Simulation summary

We ran GW (G0W0@LDA) on CuAu-ordered Ga2PAs (space group P-4m2) (-2% biaxial strain in the (001) plane) and found that its calculated minimum direct band gap is 1.722 eV. Experiment gives GaP0.5As0.5 (alloy, F-43m) a smallest direct gap of 2.04 eV (polycrystal, 1e+17 carriers per cm³, 300 K, electroreflectance).
We ran HSE06@PBE on AlGa$_{3}$O$_{6}$ (space group Cm, monoclinic) ((001) plane strained biaxially by -0.75%) and found that its calculated minimum direct band gap is 4.618 eV. Measurements on Al0.5Ga1.5O3 (alloy, monoclinic beta, C2/m) find a band gap of 5.15 eV (film, XPS energy loss onset).
When NbO$_{8}$Si$_{2}$Y (space group I$\bar{4}$, tetragonal) is calculated with r²SCAN, the calculated minimum direct band gap is 3.188 eV.
When Cu$_{2}$GaInO$_{4}$ (space group P$\bar{3}$m1, trigonal) is calculated with GW (G0W0@PBE), the calculated minimum direct band gap is 2.241 eV.
When O$_{3}$W (space group P$\bar{4}$2$_{1}$m, tetragonal) is calculated with HSE06@PBE, the calculated minimum direct band gap is 2.797 eV. Measurements on O3W (P21/c) find a smallest direct gap of 3.5 eV (direct optical gap, photoelectrochemical).
When SnSiO4 (space group P63mc) is calculated with PBE0+D3(BJ)-ATM, the calculated minimum direct band gap is 5.695 eV.
When KNaO$_{3}$Ti (space group C2/c, monoclinic) (-1.5% axial strain in the [010] direction) is calculated with GGA-PBEsol, the calculated minimum direct band gap is 3.691 eV.
We ran HSE on LaScY2O6 (space group R3) and found that its calculated minimum direct band gap is 6.049 eV.